Computed values

PBEsol run on Pd finished: atomic volume = 15 Å^3/atom; vs experimental value: volume = 14.71 Å³/atom (diffraction)
PBEsol run on triclinic SiSSe (P1) finished: atomic volume = 24 Å^3/atom
PBEsol run on monoclinic Al6Pt6W (Cm), (001) in-plane biaxial strain of -1% finished: atomic volume = 16 Å^3/atom
PW91 run on orthorhombic W2TaO8 (Cmmm) finished: atomic volume = 12 Å^3/atom
PET-OMat-S (machine-learned potential) run on rhombohedral PtCrK4F12 (R-3m) finished: atomic volume = 17 Å^3/atom
MACE-MPA-0 (machine-learned potential) run on rhombohedral ordered Ta1.5Nb1.5Si (R32) finished: atomic volume = 17 Å^3/atom
vdW-DF2 run on Ir finished: atomic volume = 16 Å^3/atom; vs experimental value: volume = 14.15 Å³/atom (diffraction)
PET-OMAD-S+D3(BJ) (machine-learned potential) run on rhombohedral Sb2Se3 (R-3m) finished: atomic volume = 25 Å^3/atom; vs experimental value: Sb2Se3 (Pnma): volume = 26.92 Å³/atom (diffraction)
PET-OMAD-S+D3(BJ) (machine-learned potential) run on orthorhombic SnO (Pmn2_1), uniaxially strained by -2% along [001] (remark: doubtful: it relaxed to a cell whose proportions differ from the given one's by over 8%) finished: atomic volume = 16 Å^3/atom; vs experimental value: unstrained SnO (P4/nmm): volume = 18.13 Å³/atom (296 K, diffraction)
GFN1-xTB (tight binding) run on cubic diamond (C) finished: atomic volume = 6 Å^3/atom; vs experimental value: volume = 5.67 Å³/atom (293 K, diffraction)
revTPSS run on rock salt RbBr (Fm-3m), pressure: 4 GPa finished: atomic volume = 35 Å^3/atom; vs experimental value: RbBr (Fm-3m) at ambient pressure: volume = 40.65 Å³/atom (diffraction)
SevenNet-0+D3(BJ) (machine-learned potential) run on orthorhombic Si2As2O (Cmc2_1) (remark: doubtful: it relaxed to a cell whose proportions differ from the given one's by over 8%) finished: atomic volume = 20 Å^3/atom
r2SCAN run on tetragonal Ni9NbTaTi (P4mm) finished: atomic volume = 12 Å^3/atom
PBEsol run on tetragonal PtGe3Se3Te (P4/mmm), uniaxially strained by -1% along [110] finished: atomic volume = 21 Å^3/atom
PBEsol run on tetragonal Al2CuRh (P4mm) finished: atomic volume = 14 Å^3/atom
SevenNet-l3i5+D3(BJ) (machine-learned potential) run on tetragonal SnTiSrBaO6 (P4mm) finished: atomic volume = 13 Å^3/atom